Calculated properties

Measurements on bulk CsCl (Pm-3m) find a band gap of 8.1 eV. The (001) face of NaCl-type caesium chloride (10.6 Å thick film) was studied in r²SCAN, where its calculated direct gap Eg,dir equals 5.371 eV.

Within rev-vdW-DF2, a sheet of PbSe (Cmcm) (1 layer) is found to have an E_form of -0.4 eV per atom.

Within MACE-MPA-0 (machine-learned potential), Nb6CdIn (Pm-3) is found to have a GH of 54.30 GPa, a polycrystalline Young's modulus (Hill) of 141.0 GPa, a max. Γ phonon freq. (computed cell) of 135.5 cm^-1, a Voigt-Reuss-Hill Poisson ratio ν_VRH of 0.299, a longitudinal sound velocity vl (polycrystalline) of 4.668 km s⁻¹ and a S-wave velocity of the polycrystalline material of 2.500 km s⁻¹.

Si at the P position (SiP) in AlGaNP (R3m, #160) (substituted fraction x = 1/7) was studied in PBE (remark: doubtful), where its total spin moment ms of the cell equals 0.240 μ_B and its highest spin moment of any atom equals 0.064 μ_B.

When GeSe (Pnma) is measured, the electron affinity is 4.27 eV (ionisation energy less the band gap). The (11-20) surface of rhombohedral GeSe (R3m) (3.9 Å film) was studied in HSE06@PBE, where its conduction band minimum below the vacuum level equals 3.7 eV.

An atomically thin sheet of SnSb2Te4 (R-3m, #166) (1 monolayer) was studied in TPSS, where its calculated direct gap Eg,dir equals 0.847 eV.

Within PBE, the (110) face of chalcopyrite copper aluminium disulphide (7.5 Å thick film) is found to have a specific surface energy of 0.5 J/m².

Within r²SCAN, CdHgZn2P2BrCl (Cm, #8) (remark: doubtful: it includes the strain energy of another functional's geometry) is found to have a ΔH_mix relative to CdHgZn2P2Br2 (Pmm2) and CdHgZn2P2Cl2 (Pmm2) of 1.291 meV atom⁻¹.

Within PBE, the (010) face of PdAuSn8 (C222, #21) (11.6 Å thick film) is found to have a work function φ of 3.9 eV.

An atomically thin sheet of yttrium monobromide (YBr) (P-3m1, #164) (2-layer slab) was studied in vdW-DF, where its work function φ equals 4.4 eV.

Within LDA, a (100) film of Zr3Si2 (about 11 Å thick, with As for the outermost Si) is found to have a work function φ of 3.5 eV.

An atomically thin sheet of NiClBr (R3m, #160) (2-layer slab) was studied in r²SCAN (remark: doubtful), where its ionization potential (IP) equals 6.2 eV.